Computed values

β1-K₂ThF₆
functional: SevenNet-0 (machine-learned potential)
E_form: -3.60 eV atom⁻¹

FeCo₂Ni [I4/mmm, no. 139]
functional: DFT-PBE
E_form: 0.00 eV atom⁻¹

Cs₂CuAsBr₆ [P4/mmm, no. 123]
functional: DFT-PBEsol
E_form: -1.10 eV atom⁻¹

BaSrNb2O6 [P4/mmm]
functional: DFT-PBE
remark: doubtful: it includes the strain energy of another functional's geometry
E_form: -2.81 eV atom⁻¹

NiIn₂ [P3̄m1, no. 164]
functional: r2SCAN+rVV10
remark: doubtful: it includes the strain energy of another functional's geometry
E_form: 0.06 eV atom⁻¹

wurtzite BN
functional: PET-OMat-S (machine-learned potential)
E_form: -1.25 eV atom⁻¹
experimental value: formation enthalpy = -263.2 kJ/mol, or -1.364 eV/atom (powder, 298.15 K, fluorine bomb calorimetry)

InGaTe3 [Cm]
functional: DFT (LDA)
E_form: -0.17 eV atom⁻¹

PbAl2SnO6 [R3]
functional: DFT-PBE
E_form: -2.02 eV atom⁻¹